| crystal | symmetry | observed | method | result |
|---|---|---|---|---|
| KSrBi | P4/nmm | - | r²SCAN+rVV10 | net magnetization 0.00 μ_B/atom |
| RbYS2 | P63/mmc | RbYS2 (R-3m): volume 26.95 Å³/atom (302 K, diffraction) | r²SCAN+rVV10 | volume per atom 26.9 Å³/atom |
| Gd2ReO5 | I4/m | - | r²SCAN | ΔHf -3.01 eV atom⁻¹ |
| CsPbBiF6 | P-1 | - | HSE06 | calculated smallest direct gap 5.82 eV |